Computed values

Calculations on B1 ZnSe with DFT (PBEsol) yield a density of states within about 0.4 eV of the Fermi level of 0.377 states/eV per atom, a shear modulus (Hill average) of 38.66 GPa, a Young's modulus (Hill average) of 100.3 GPa, an elastic constant C11 of 137.6 GPa, an elastic constant C12 of 54.73 GPa and an elastic constant C44 of 36.92 GPa. As measured, ZnSe (F-43m) has a shear modulus of 29.1 GPa. As measured, ZnSe (cubic, F-43m) has a Young's modulus of 67.2 GPa. Calculations on the (100) face of intermetallic RbMgBi in No. 129 (9.9 Å thick) with WC yield an ionization energy of 3.2 eV. Calculations on a neutral Ti-on-Al antisite (next to 8 Al and 4 Ti) in Ti4Al5 in I4/mmm (27-atom cell, Al-rich) with r2SCAN meta-GGA yield a formation energy of 1.8 eV. Calculations on Cd substituting for Au (4-fold site) in Ca2PdAu3Ga4 in C222 (1 in 9) with DFT (PBEsol) yield a density of states within about 0.4 eV of the Fermi level of 0.423 states/eV per atom. Calculations on ordered PtTe0.375Se0.625 in No. 8 with rev-vdW-DF2 yield a formation energy of -0.3 eV/atom. Calculations on elpasolite Rb2NaErF6 with HSE06 hybrid DFT (remark: doubtful) yield a theoretical widest gap near the Fermi level of 6.469 eV. Calculations on a Li-for-Cu substitution (LiCu) in intermetallic PtCu3 in No. 221 (1 of 24 replaced) with HSE06 hybrid DFT yield a substitution energy of -0.5 eV. Calculations on the (010) face of gadolinium fluoride (GdF3) in No. 62 (10.4 Å thick) with TASK yield a largest spin moment on one atom of 6.756 μB.